When BiHf2 (#12) (no spin) is calculated with r2SCAN+rVV10, the formation energy per atom is -0.2 eV per atom.
We ran LDA (rigid bands) on CN/Ge1Si1/CN under 2% tensile strain with electron doping of 2×10¹³ cm⁻² and found that its Stark shift ΔEg is 16 meV, its gate bias (VG) is -2.17 V and its capacitance-equivalent oxide thickness is 1.93 nm.
When Tl knocked out of InAs at −2% strain is calculated with PBEsol Born-Oppenheimer dynamics, the threshold displacement energy is 6.88 eV.
When TaMoN (P4/nmm) is calculated with r²SCAN, the density ρ is 13.06 g/cm³, the signed distance to the hull of all other phases (positive above) is 19 meV per atom, the E_coh is 7.01 eV per atom and the electronic density of states at the Fermi level N(EF) is 0.23 per eV per atom.
When Pt4Er5 (11-20) (#166) is calculated with r²SCAN, the surface formation energy is 1.2 J/m².
We ran GGA-PBE on Rh6Ce2Ba (0001) (#166) and found that its E_vac − EF is 2.2 eV.
When MgLiBO3 (#15) is calculated with r²SCAN, the density ρ is 2.64 g/cm³, the signed distance to the hull of all other phases (positive above) is -8 meV per atom and the E_coh is 5.71 eV per atom.
When Bi2Pd6As (#189) is calculated with r²SCAN, the magnetic moment per atom is 0.0 μ_B/atom.
When FeMg2H6 (#225) is calculated with r²SCAN, the formation energy per atom is -0.3 eV per atom. Experimentally, it has a formation enthalpy of -232.2 kJ/mol, or -0.2674 eV/atom.
When the +0%-strained GaN channel containing indium in plane 4, under an 11 ML aluminum nitride barrier capped with TiC is calculated with GGA-PBEsol (remark: planes in order from the GaN), the carrier density per unit area is 15.3 10¹²/cm², the mean height of the potential barrier is 2.14 eV, the lowest buckling distance among the nitride planes is 0.57 Å, the depth of the two-dimensional electron gas is 7.70 Å and the intersubband spacing is 0.995 eV.
We ran the study of a defect (r2SCAN+rVV10, against HSE06's band edges) on P at the S position in CsBS2 (#15) and found that its ΔEf of the defect at midgap under optimal growth conditions for its formation is 2.17 eV.
We ran the learned potential PET-MAD, at its own relaxed structure and not DFT's on LiY2BCl2 (P-3m1) and found that its MLIP-relaxed volume is 20.39 Å^3/atom, its MLIP formation energy (MLIP-relaxed structures) is -1.457 eV per atom and its ML-potential decomposition energy (negative if stable, all structures relaxed with the same potential) is 45 meV per atom.
When tetragonal Na3SbS4 (#114) is calculated with r²SCAN, the cell volume per atom is 23 Å^3/atom. In experiments on it, the volume is 23.39 Å³/atom (diffraction).
We ran r²SCAN on Ru2EuC2 (#70) and found that its formation energy per atom is -0.1 eV per atom.
When Nb3C2O2 (#166) is calculated with r²SCAN, the cell volume per atom is 12 Å^3/atom.
When the (100) surface of cotunnite (PbCl2) (Pnma) is calculated with r2SCAN+rVV10, the E_vac − E_CBM (semilocal DFT) is 3.06 eV and the E_vac − E_VBM (semilocal DFT) is 6.47 eV.
When Sc4O4SeS (P2/m) is calculated with DD-r2SCANH with spin-orbit coupling, the computed band gap is 2.9 eV.
When the (10-14) surface of geikielite (MgTiO3) (R-3) is calculated with band alignment in G0W0 (on r2SCAN's bands), the E_vac − E_VBM at the G0W0 level is 8.78 eV and the depth of the G0W0 conduction band minimum below the vacuum level at the most stable surface is 2.84 eV.
When ordered K0.5Li0.5BiO3 (#162) is calculated with DD-r2SCANH with spin-orbit coupling, the computed band gap is 4.6 eV.
When OsReHf2 (111) (#225) is calculated with r²SCAN, the surface formation energy is 3.2 J/m².
We ran r²SCAN on SnNi2Lu5 (#140) and found that its magnetic moment per atom is 0.0 μ_B/atom.
We ran HSE06 defect energies in mass action on 4H-SiC, doped with 10^17 cm⁻³ Al, grown at 1500 °C with anion share 1 and found that its log10 hole carrier concentration (cm-3) is 16.39 and its chemical-potential supersaturation is -1.46 eV.
When VNbO5 (#14) is calculated with r2SCAN+rVV10, the density ρ is 3.36 g/cm³, the signed distance to the hull of all other phases (positive above) is 16 meV per atom and the E_coh is 6.43 eV per atom.
We ran r²SCAN on AuPt2Cs (#12) and found that its density ρ is 10.31 g/cm³, its signed distance to the hull of all other phases (positive above) is 19 meV per atom, its E_coh is 4.08 eV per atom and its electronic density of states at the Fermi level N(EF) is 0.44 per eV per atom.